Relaxed structures from a DFT study of Ca on Zn's site in ZnSe (F-43m)

They can include metastable forms and reference structures, such as a clean host or a free molecule. Learned potentials proposed many of the starting structures, and made any amorphous part.

A periodic cell (CaSe27Zn26), relaxed in r2SCAN:
54
Lattice="-8.4998 0 8.4998 0 8.4998 8.4998 -8.4998 8.4998 0" pbc="T T T"
Zn -2.862 2.871 0.011
Zn -5.665 2.841 2.832
Zn -2.873 0.017 2.873
Zn -0.01 2.873 2.862
Zn -8.493 5.63 2.877
Se -7.081 7.083 4.25
Se -4.248 4.251 4.251
Se -9.917 9.918 4.252
Zn -5.627 0.019 5.625
Zn -8.492 2.866 5.642
Zn -2.831 2.843 5.666
Zn -11.331 5.672 5.666
Zn -5.665 5.675 5.664
Zn -8.5 8.505 5.667
Se -7.081 4.256 7.08
Se -9.916 7.082 7.081
Se -4.25 7.082 7.083
Se -12.745 9.92 7.08
Se -7.08 9.915 7.083
Se -9.914 12.752 7.084
Zn -5.638 2.872 8.487
Zn -14.123 5.633 8.504
Zn -2.875 5.634 8.493
Zn -8.501 5.674 8.499
Zn -11.333 8.505 8.497
Zn -5.667 8.505 8.501
Zn -8.499 11.336 8.499
Ca -8.495 16.94 8.512
Se -9.919 4.257 9.92
Se -12.749 7.084 9.918
Se -7.082 7.082 9.918
Se -9.917 9.916 9.917
Se -4.251 9.917 9.92
Se -12.754 12.742 9.924
Se -7.082 12.751 9.917
Se -15.448 10.067 10.051
Se -10.084 15.423 10.084
Zn -11.334 5.676 11.334
Zn -5.669 5.672 11.33
Zn -8.5 8.505 11.332
Zn -11.333 11.336 11.331
Zn -14.137 8.507 11.362
Se -9.919 7.084 12.75
Se -7.08 9.919 12.746
Se -15.574 12.744 12.747
Se -12.747 9.925 12.752
Se -9.924 12.738 12.757
Se -12.75 15.575 12.751
Zn -8.506 5.636 14.124
Zn -11.361 8.506 14.14
Zn -14.167 11.337 14.166
Se -15.419 15.43 15.419
Se -10.046 10.058 15.458
Se -12.744 12.741 15.574

A periodic cell (CaSe27Zn26, charge +2), relaxed in r2SCAN:
54
Lattice="-8.4998 0 8.4998 0 8.4998 8.4998 -8.4998 8.4998 0" pbc="T T T"
Zn -2.79 2.948 0.179
Zn -0.161 2.94 2.783
Zn -2.897 0.041 2.903
Zn -5.644 2.881 2.858
Zn -5.457 8.21 3.044
Se -7.181 7.105 4.229
Se -9.941 9.966 4.228
Se -4.25 4.337 4.251
Zn -3.069 8.21 5.432
Zn -5.598 0.04 5.6
Zn -2.853 2.892 5.645
Zn -5.627 5.803 5.627
Zn -8.456 14.005 5.559
Zn -8.336 2.943 5.711
Zn -11.336 5.671 5.664
Zn -8.55 8.584 5.672
Zn -5.699 11.312 5.699
Se -7.052 4.483 7.043
Se -9.953 7.137 7.047
Se -7.096 9.917 7.095
Se -12.77 9.966 7.055
Se -9.91 12.765 7.091
Se -4.226 7.108 7.18
Se -9.365 1.72 7.645
Zn -5.716 2.946 8.325
Zn -11.328 8.585 8.449
Zn -8.502 5.836 8.499
Zn -5.676 8.584 8.548
Zn -8.5 11.343 8.499
Zn -11.442 14.006 8.543
Zn -5.555 13.997 8.469
Ca -8.533 16.156 8.461
Se -16.135 10.203 9.355
Se -12.768 7.104 9.82
Se -9.904 9.917 9.904
Se -4.228 9.959 9.947
Se -12.866 12.618 9.941
Se -7.084 12.751 9.915
Se -9.949 4.481 9.957
Se -7.048 7.136 9.951
Se -10.258 15.223 10.268
Zn -5.665 5.675 11.335
Zn -8.453 8.582 11.325
Zn -11.303 11.313 11.297
Zn -11.371 5.802 11.375
Zn -8.533 13.999 11.441
Se -15.555 12.619 12.638
Se -12.76 9.91 12.739
Se -9.819 7.108 12.777
Se -7.058 9.959 12.774
Se -12.748 15.569 12.75
Se -9.945 12.617 12.86
Se -15.226 15.218 15.239
Se -12.634 12.614 15.557

A periodic cell (CaSe64Zn63), relaxed in r2SCAN:
128
Lattice="-11.333 0 11.333 0 11.333 11.333 -11.333 11.333 0" pbc="T T T"
Zn -5.662 5.663 0.013
Zn -5.669 2.838 2.835
Zn -8.499 5.667 2.834
Zn -2.836 5.673 2.835
Zn -2.889 0.002 2.889
Zn -11.335 8.445 2.892
Se -7.084 7.083 4.25
Se -9.915 9.914 4.249
Se -12.753 12.752 4.249
Se -4.25 4.251 4.251
Zn -5.667 0.014 5.667
Zn -8.498 2.838 5.664
Zn -2.835 2.838 5.669
Zn -11.321 5.662 5.672
Zn -5.667 5.67 5.666
Zn -0.013 5.664 5.663
Zn -14.168 8.498 5.671
Zn -8.499 8.501 5.668
Zn -11.335 11.335 5.665
Zn -5.666 11.323 5.668
Zn -8.499 14.168 5.67
Se -7.082 4.251 7.083
Se -9.913 7.083 7.084
Se -4.25 7.083 7.084
Se -12.749 9.916 7.082
Se -7.084 9.912 7.085
Se -9.918 12.747 7.083
Se -15.582 12.753 7.084
Se -12.753 15.582 7.085
Zn -8.445 0.004 8.444
Zn -5.664 2.838 8.498
Zn -11.333 2.881 8.457
Zn -14.167 5.669 8.499
Zn -8.498 5.672 8.498
Zn -2.834 5.668 8.499
Zn -16.996 8.499 8.498
Zn -11.334 8.502 8.499
Zn -5.669 8.501 8.499
Zn -14.167 11.335 8.499
Zn -8.5 11.335 8.5
Zn -11.333 14.169 8.499
Zn -5.669 14.168 8.499
Zn -8.498 16.996 8.498
Se -9.913 4.251 9.914
Se -12.749 7.082 9.918
Se -7.083 7.083 9.914
Se -15.584 9.917 9.917
Se -9.916 9.915 9.917
Se -4.25 9.913 9.916
Se -12.75 12.749 9.917
Se -7.082 12.747 9.919
Se -18.417 12.752 9.913
Se -15.581 15.582 9.913
Se -9.918 15.583 9.918
Se -12.751 18.419 9.915
Zn -14.211 2.882 11.334
Zn -8.455 2.884 11.332
Zn -11.333 5.668 11.333
Zn -5.671 5.664 11.321
Zn -19.776 8.448 11.331
Zn -2.892 8.447 11.335
Zn -14.167 8.502 11.332
Zn -8.5 8.502 11.334
Zn -17.001 11.336 11.331
Zn -11.333 11.335 11.333
Zn -5.666 11.335 11.335
Zn -14.167 14.169 11.333
Zn -8.5 14.168 11.333
Zn -11.334 17.004 11.333
Ca -11.33 22.627 11.341
Se -9.917 7.082 12.75
Se -12.75 9.915 12.75
Se -15.584 12.747 12.748
Se -12.748 15.583 12.748
Se -12.753 4.252 12.753
Se -15.583 7.084 12.753
Se -18.417 9.914 12.751
Se -7.082 9.916 12.75
Se -9.916 12.748 12.75
Se -4.249 12.751 12.754
Se -18.39 15.607 12.757
Se -7.084 15.582 12.754
Se -15.617 18.379 12.758
Se -9.915 18.419 12.752
Se -21.096 12.905 12.903
Se -12.923 21.076 12.924
Zn -11.334 2.885 14.212
Zn -8.499 5.67 14.167
Zn -16.998 8.502 14.167
Zn -11.333 8.502 14.167
Zn -5.671 8.498 14.168
Zn -19.785 11.338 14.214
Zn -14.167 11.335 14.166
Zn -8.499 11.335 14.167
Zn -16.997 14.168 14.167
Zn -11.333 14.168 14.167
Zn -14.168 16.996 14.169
Se -12.753 7.084 15.583
Se -15.582 9.913 15.582
Se -9.916 9.916 15.585
Se -12.748 12.747 15.584
Se -18.387 12.755 15.613
Se -7.083 12.753 15.583
Se -21.243 15.608 15.61
Se -15.583 15.579 15.584
Se -9.913 15.582 15.582
Se -18.417 18.413 15.583
Se -12.757 18.378 15.619
Se -15.615 21.24 15.616
Zn -14.168 8.502 16.998
Zn -8.498 8.499 16.996
Zn -11.332 11.335 17.001
Zn -14.167 14.168 16.998
Zn -17 16.999 17
Se -12.751 9.914 18.417
Se -15.61 12.754 18.39
Se -9.913 12.752 18.417
Se -18.416 15.579 18.417
Se -12.756 15.605 18.392
Se -21.242 18.38 18.383
Se -15.582 18.412 18.418
Se -18.384 21.241 18.385
Zn -11.332 8.448 19.776
Zn -14.213 11.337 19.788
Se -12.898 12.899 21.103
Se -21.077 21.08 21.077
Se -15.608 15.606 21.244
Se -18.382 18.38 21.243

A periodic cell (CaSe27Zn26), relaxed in HSE06:
54
Lattice="-8.4998 0 8.4998 0 8.4998 8.4998 -8.4998 8.4998 0" pbc="T T T"
Zn -2.862 2.871 0.011
Zn -5.665 2.841 2.832
Zn -2.873 0.017 2.873
Zn -0.01 2.873 2.862
Zn -8.493 5.63 2.877
Se -7.081 7.083 4.25
Se -4.248 4.251 4.251
Se -9.917 9.918 4.252
Zn -5.627 0.019 5.625
Zn -8.492 2.866 5.642
Zn -2.831 2.843 5.666
Zn -11.331 5.672 5.666
Zn -5.665 5.675 5.664
Zn -8.5 8.505 5.667
Se -7.081 4.256 7.08
Se -9.916 7.082 7.081
Se -4.25 7.082 7.083
Se -12.745 9.92 7.08
Se -7.08 9.915 7.083
Se -9.914 12.752 7.084
Zn -5.638 2.872 8.487
Zn -14.123 5.633 8.504
Zn -2.875 5.634 8.493
Zn -8.501 5.674 8.499
Zn -11.333 8.505 8.497
Zn -5.667 8.505 8.501
Zn -8.499 11.336 8.499
Ca -8.495 16.94 8.512
Se -9.919 4.257 9.92
Se -12.749 7.084 9.918
Se -7.082 7.082 9.918
Se -9.917 9.916 9.917
Se -4.251 9.917 9.92
Se -12.754 12.742 9.924
Se -7.082 12.751 9.917
Se -15.448 10.067 10.051
Se -10.084 15.423 10.084
Zn -11.334 5.676 11.334
Zn -5.669 5.672 11.33
Zn -8.5 8.505 11.332
Zn -11.333 11.336 11.331
Zn -14.137 8.507 11.362
Se -9.919 7.084 12.75
Se -7.08 9.919 12.746
Se -15.574 12.744 12.747
Se -12.747 9.925 12.752
Se -9.924 12.738 12.757
Se -12.75 15.575 12.751
Zn -8.506 5.636 14.124
Zn -11.361 8.506 14.14
Zn -14.167 11.337 14.166
Se -15.419 15.43 15.419
Se -10.046 10.058 15.458
Se -12.744 12.741 15.574

A periodic cell (CaSe27Zn26, charge +2), relaxed in HSE06:
54
Lattice="-8.4998 0 8.4998 0 8.4998 8.4998 -8.4998 8.4998 0" pbc="T T T"
Zn -2.795 2.948 0.183
Zn -0.17 2.939 2.784
Zn -2.901 0.039 2.907
Zn -5.647 2.89 2.856
Zn -5.462 8.22 3.038
Se -7.18 7.112 4.222
Se -9.944 9.967 4.231
Se -4.249 4.346 4.252
Zn -3.059 8.223 5.442
Zn -5.594 0.039 5.597
Zn -2.849 2.9 5.649
Zn -5.63 5.808 5.633
Zn -8.325 2.945 5.706
Zn -11.335 5.672 5.665
Zn -8.55 8.585 5.671
Zn -5.699 11.31 5.698
Se -7.051 4.483 7.047
Se -9.953 7.139 7.047
Se -7.097 9.918 7.097
Se -12.769 9.967 7.053
Se -9.907 12.78 7.093
Se -4.217 7.117 7.181
Se -9.352 1.703 7.654
Zn -5.715 2.943 8.322
Zn -11.33 8.586 8.449
Zn -8.502 5.84 8.498
Zn -5.673 8.586 8.548
Zn -8.5 11.35 8.5
Zn -5.543 13.993 8.46
Ca -8.545 16.135 8.451
Zn -11.456 13.999 8.553
Se -16.154 10.178 9.339
Se -12.776 7.112 9.821
Se -9.903 9.918 9.902
Se -4.228 9.96 9.95
Se -12.872 12.606 9.946
Se -7.085 12.765 9.914
Se -9.948 4.483 9.954
Se -7.049 7.138 9.951
Se -10.259 15.223 10.27
Zn -5.666 5.676 11.333
Zn -8.453 8.585 11.326
Zn -11.303 11.311 11.298
Zn -11.366 5.808 11.371
Zn -8.54 13.994 11.453
Se -15.55 12.606 12.629
Se -12.759 9.902 12.74
Se -9.818 7.116 12.785
Se -7.053 9.96 12.773
Se -12.748 15.56 12.75
Se -9.949 12.606 12.867
Zn -16.947 13.998 14.044
Se -15.226 15.22 15.239
Se -12.629 12.604 15.553

A periodic cell (CaSe27Zn26, charge +2), relaxed in DD-RSH-CAM:
54
Lattice="-8.4998 0 8.4998 0 8.4998 8.4998 -8.4998 8.4998 0" pbc="T T T"
Zn -2.789 2.939 0.185
Zn -0.17 2.929 2.778
Zn -2.899 0.041 2.906
Zn -5.648 2.898 2.855
Zn -5.488 8.255 3.011
Se -7.185 7.123 4.213
Se -9.945 9.972 4.234
Se -4.249 4.357 4.252
Zn -3.035 8.259 5.466
Zn -5.595 0.041 5.599
Zn -5.63 5.823 5.634
Zn -8.324 2.937 5.712
Zn -2.847 2.909 5.652
Zn -11.337 5.674 5.663
Zn -8.55 8.584 5.67
Zn -5.698 11.309 5.698
Se -7.052 4.488 7.048
Se -9.955 7.14 7.045
Se -7.098 9.918 7.098
Se -12.766 9.971 7.051
Se -9.904 12.794 7.096
Se -4.207 7.128 7.186
Zn -5.721 2.934 8.321
Zn -11.33 8.585 8.449
Ca -8.548 16.098 8.448
Zn -8.502 5.842 8.498
Zn -5.673 8.585 8.549
Zn -8.5 11.353 8.5
Zn -5.529 13.984 8.455
Zn -11.47 13.991 8.558
Se -16.16 10.143 9.333
Se -12.784 7.123 9.816
Se -9.902 9.918 9.901
Se -7.087 12.778 9.912
Se -9.947 4.487 9.953
Se -7.047 7.138 9.953
Se -4.231 9.964 9.951
Se -12.883 12.595 9.953
Se -10.264 15.214 10.275
Zn -5.664 5.677 11.335
Zn -8.452 8.584 11.327
Zn -11.303 11.309 11.299
Zn -11.365 5.823 11.372
Zn -8.544 13.985 11.467
Se -15.544 12.595 12.619
Se -12.761 9.907 12.738
Se -9.813 7.128 12.795
Se -7.052 9.963 12.77
Se -12.748 15.561 12.75
Se -9.956 12.595 12.877
Zn -16.941 13.989 14.03
Se -15.22 15.211 15.234
Se -12.618 12.593 15.546
Se -9.347 10.17 16.159

A periodic cell (CaSe27Zn26), relaxed in DD-RSH-CAM:
54
Lattice="-8.4998 0 8.4998 0 8.4998 8.4998 -8.4998 8.4998 0" pbc="T T T"
Zn -2.858 2.867 0.011
Zn -5.668 2.844 2.832
Zn -2.873 0.018 2.873
Zn -0.011 2.871 2.859
Zn -8.495 5.629 2.879
Se -7.083 7.085 4.248
Se -4.249 4.253 4.25
Se -9.917 9.92 4.252
Zn -5.627 0.02 5.626
Zn -8.49 2.865 5.644
Zn -2.831 2.844 5.667
Zn -11.33 5.671 5.668
Zn -5.665 5.678 5.664
Zn -8.502 8.506 5.666
Zn -5.669 11.335 5.668
Se -7.079 4.258 7.079
Se -9.915 7.085 7.084
Se -4.249 7.084 7.083
Se -12.747 9.921 7.08
Se -7.085 9.914 7.086
Se -9.914 12.756 7.084
Zn -5.64 2.871 8.487
Zn -14.121 5.632 8.503
Zn -2.878 5.632 8.494
Zn -8.5 5.674 8.499
Zn -11.334 8.507 8.497
Zn -5.666 8.506 8.501
Zn -8.5 11.339 8.499
Ca -8.493 16.937 8.512
Se -9.92 4.259 9.92
Se -12.75 7.086 9.916
Se -7.083 7.084 9.916
Se -9.913 9.915 9.914
Se -4.252 9.92 9.92
Se -12.755 12.74 9.927
Se -7.083 12.755 9.915
Se -15.456 10.054 10.042
Se -10.076 15.428 10.077
Zn -11.335 5.679 11.334
Zn -5.669 5.672 11.33
Zn -8.498 8.507 11.332
Zn -11.331 11.334 11.33
Zn -14.135 8.506 11.363
Se -7.08 9.921 12.748
Se -15.572 12.741 12.745
Se -9.916 7.086 12.751
Se -12.747 9.927 12.752
Se -9.926 12.737 12.759
Se -12.749 15.572 12.751
Zn -8.505 5.634 14.122
Zn -11.36 8.505 14.14
Se -15.425 15.433 15.425
Se -10.035 10.043 15.467
Se -12.741 12.739 15.573
